Task: estimate the PBE+D3(BJ) result for ε-indium sulfide.
Answer: calculated smallest direct gap 0.499 eV
In the lab, In2S3 (β, I41/amd) shows a smallest direct gap of 2.0 eV (300 K, optical).

Q: What does HSE06@PBE give for T1-phase sodium niobate ((001)-plane biaxial strain: -4.5%, cell clamped out of plane)?
A: The calculated smallest direct gap is 3.752 eV.
Experimentally, unstrained NaNbO3 (Pbcm) has a smallest direct gap of 4.45 eV (295 K, spectroscopic ellipsometry).

Q: What does HSE06@PBE give for ZnCl₂ (zinc chloride) (space group #166) (pressure: 1 GPa)?
A: The calculated smallest direct gap is 5.776 eV.

Task: estimate the RPBE+SOC result for LaYO₃ (lanthanum yttrium oxide) (space group #164).
Answer: calculated smallest direct gap 3.754 eV

Task: estimate the r²SCAN+rVV10 result for GaIn₅P₆ (space group #115) (+1% uniaxial strain parallel to [001]).
Answer: calculated smallest direct gap 1.137 eV

Task: estimate the GGA-PBE result for ordered InP₀.₅As₀.₅ (space group #115) (biaxial ε∥ = +1.2%, (001) plane) (remark: doubtful: the gap is so narrow that the bands may be crossed or inverted).
Answer: calculated smallest direct gap 0.037 eV

Task: estimate the HSE06@PBE result for ordered Ge₀.₂₅Si₀.₇₅O₂ (space group #5).
Answer: calculated smallest direct gap 6.550 eV

Task: estimate the GGA-PBEsol result for AgNaCl₂ (space group #38).
Answer: calculated smallest direct gap 2.022 eV

Q: What does HSE06@PBE give for CuAu-ordered GaAlN2 (space group P-4m2) (+3% uniaxial strain along [001], other dimensions held)?
A: The calculated smallest direct gap is 3.651 eV.

Q: What does GGA-PBE give for ordered Ge₀.₇₅Si₀.₂₅ (space group #164) (remark: doubtful: the gap is so narrow that the bands may be crossed or inverted)?
A: The calculated smallest direct gap is 0.065 eV.

Q: What does GLLB-SC give for an ultrathin sheet of ordered Sn₀.₅Ge₀.₅Te (both in-plane lattice constants changed by +1%)?
A: The calculated smallest direct gap is 1.342 eV.

Task: estimate the PBE+SOC result for Li₂AsPS₆ (space group #8) (biaxial ε∥ = +1%, (100) plane).
Answer: calculated smallest direct gap 1.809 eV

Task: estimate the HSE06@PBE result for Be₂MgP₂ (space group #164) (-0.8% uniaxial strain parallel to [112̄0]).
Answer: calculated smallest direct gap 3.541 eV

Task: estimate the rev-vdW-DF2 result for ordered W₀.₅Mo₀.₅S₁.₅Se₀.₅ (space group #156) ((0001)-plane biaxial strain: +1.6%, cell clamped out of plane) (remark: doubtful: the gap is so narrow that the bands may be crossed or inverted).
Answer: calculated smallest direct gap 0.594 eV

Q: What does r²SCANh give for MgF₂ (magnesium fluoride) (space group #136) (with the lattice vectors of MnF₂)?
A: The calculated smallest direct gap is 7.853 eV.

Task: estimate the mBJ result for cuprite cuprous oxide (biaxial ε∥ = +1.6%, (001) plane).
Answer: calculated smallest direct gap 0.753 eV
As measured, unstrained Cu2O (cuprite, Pn-3m) has a band gap of 2.17 eV.

Task: estimate the GW (G0W0@PBE) result for ZnSO₄ (zinc sulfate) (space group #216) (pressure: 6 GPa).
Answer: calculated smallest direct gap 8.362 eV

Q: What does HSE06@PBE give for PbSnSTe (space group #31) (biaxial ε∥ = -1%, (010) plane)?
A: The calculated smallest direct gap is 0.979 eV.

Task: estimate the GW (G0W0@PBE) result for ordered AlSe₀.₅S₀.₅ (space group #187) ((0001)-plane biaxial strain: +2.25%, cell clamped out of plane).
Answer: calculated smallest direct gap 3.100 eV

Task: estimate the PBE0@PBE result for LiBiO₃ (lithium bismuthate) (space group #167) (biaxial ε∥ = -1%, (0001) plane).
Answer: calculated smallest direct gap 2.280 eV
Experimentally, unstrained LiBiO3 (Pccn) has an optical gap of 1.8 eV (diffuse reflectance).

Task: estimate the HSE06@PBE result for ordered Ba₀.₅Ca₀.₅Mg₂As₂ (space group #10) (biaxial ε∥ = -2.4%, (001) plane).
Answer: calculated smallest direct gap 1.845 eV

Task: estimate the WC result for double perovskite ScNaCs₂F₆.
Answer: calculated smallest direct gap 7.013 eV

Q: What does PBEsol0 give for Si (silicon) (space group #206)?
A: The calculated smallest direct gap is 0.179 eV.
In the lab, it shows a band gap of 0.03 eV (far-infrared transmission).

Task: estimate the HSE06@PBE result for BaSe (barium selenide) (space group #225) (with the lattice vectors of PbSe).
Answer: calculated smallest direct gap 2.377 eV
As measured, unstrained BaSe (NaCl type, Fm-3m) has a smallest direct gap of 3.66 eV (single crystal, 2 K, direct gap at X point).